r2SCAN+rVV10 run on cobalt titanate [No. 148] finished: atomization energy per atom = 6.21 eV per atom
hybrid DFT (HSE06) run on orthorhombic perovskite neodymium scandate finished: cell parameter a = 5.791 Å, cell length b = 8.008 Å, length of lattice vector c = 5.569 Å; vs experiment: a = 5.776, b = 8.003, c = 5.576 Å (orthorhombic perovskite, Pnma setting, powder X-ray diffraction, on the paper's own axes)
BEEF-vdW run on CaTi2O4-type magnesium chromite finished: isotropic shear modulus = 90.9 GPa, aggregate Young's modulus = 233 GPa, effective isotropic Poisson ratio = 0.280, elastic constant C11 = 337 GPa, elastic constant C12 = 108 GPa, elastic constant C13 = 70.1 GPa
RPBE run on erbium orthoferrite [No. 62] (remark: in its own antiferromagnetic order; 4f moments left out) finished: net spin moment = 0.0 μB per atom
DFT (r2SCAN) run on GdCOB [No. 8] finished: bulk modulus = 108 GPa
r2SCAN0 run on palladium iodate [No. 61] finished: calculated band gap E_g = 4.1 eV
SCAN run on α-bismuth oxide finished: formation energy per atom = -1.1 eV per atom; vs experiment: formation enthalpy -573.2 kJ/mol
PBE0 run on claudetite (As2O3) [P21/c] finished: cell parameter a = 4.619 Å, cell length b = 14.177 Å, length of lattice vector c = 6.999 Å, lattice parameter β = 127.42 deg; vs experiment: a = 4.546, b = 13.001 Å (X-ray diffraction, on the paper's own axes)
hybrid DFT (HSE06) run on sillenite Bi₁₂TiO₂₀ finished: calculated smallest direct band-gap energy E_g,dir = 4.00 eV
PBE+D3 run on CsB3O5 [P212121] finished: formation energy per atom = -2.4 eV per atom
vdW-DF-cx run on cuprous chromite [No. 166] finished: average volume per atom = 11 A^3/atom; vs experiment: volume 10.91 Å³/atom (diffraction)
HSEsol run on 1T-PtS2 [P-3m1] finished: cell parameter a = 3.511 Å, length of lattice vector c = 5.551 Å; vs experiment: a = 3.54, c = 5.02 Å (CdI2 type (C6))
DFT (PBE) run on Ta [Im-3m] finished: longitudinal elastic wave velocity = 4.15 km s⁻¹, transverse sound speed c_T = 1.99 km s⁻¹, Θ_D = 252 K; vs experiment: longitudinal speed of sound 4162 m/s (isotropic, derived from tabulated elastic moduli), transverse speed of sound 2040 m/s (polycrystal), Debye temperature 245 K (bcc, calorimetric, approximate)
revPBE+D3 run on Pb₂Nb₂O₃(SeO₃)₄ [No. 15] (remark: D3 may have made this false) finished: average volume per atom = 16 A^3/atom; vs experiment: volume 15.45 Å³/atom (293 K, diffraction)
r2SCAN+U, harmonic run on spinel zinc chromite (remark: without LO-TO splitting) finished: highest optical phonon frequency at Γ = 687 cm⁻¹; vs experiment: highest zone-centre phonon 688 cm⁻¹ (cubic spinel, single crystal, 300 K, Raman scattering)
DFT (LDA) run on millerite (nickel(II) sulfide) finished: average volume per atom = 13 A^3/atom; vs experiment: volume 14.02 Å³/atom (diffraction)
r2SCAN+D4 run on Hf2InC MAX phase [P63/mmc] finished: cell parameter a = 3.309 Å, length of lattice vector c = 14.754 Å; vs experiment: a = 3.309, c = 14.723 Å (powder)
optB86b-vdW run on K₂Au₂SnS₄ [No. 2] finished: cell parameter a = 7.224 Å, cell length b = 8.179 Å, length of lattice vector c = 9.156 Å, unit cell angle ∠(b, c) = 72.08 deg, lattice parameter β = 82.84 deg, γ = 69.19 deg
PBE+U run on barium nickel fluoride [No. 36] (remark: of the electrons alone, at long wavelengths) finished: RI = 1.58, n_max − n_min = 0.0461
B3LYP run on tolbachite (copper(II) chloride) [No. 12] (remark: it relaxed far from the starting structure; in its own antiferromagnetic order) finished: net spin moment = 0.0 μB per atom
PBE+D3 run on zinc-blende ZnSe finished: bulk modulus = 63 GPa; vs experiment: bulk modulus 59 GPa (polycrystal, 298 K)
revPBE+D3 run on rubidium tetrachlorocuprate [No. 64] finished: average volume per atom = 29 A^3/atom; vs experiment: volume 28.70 Å³/atom (diffraction)
PBE+D3 run on orthorhombic ZnSiN2 [Pna21] finished: cell parameter a = 5.240 Å, cell length b = 6.255 Å, length of lattice vector c = 5.034 Å; vs experiment: a = 5.246, b = 6.28, c = 5.022 Å (powder XRD, on the paper's own axes)
HSE06+D3 run on CsBiGeS₄ [No. 14] finished: average volume per atom = 27 A^3/atom; vs experiment: volume 28.72 Å³/atom (153 K, diffraction)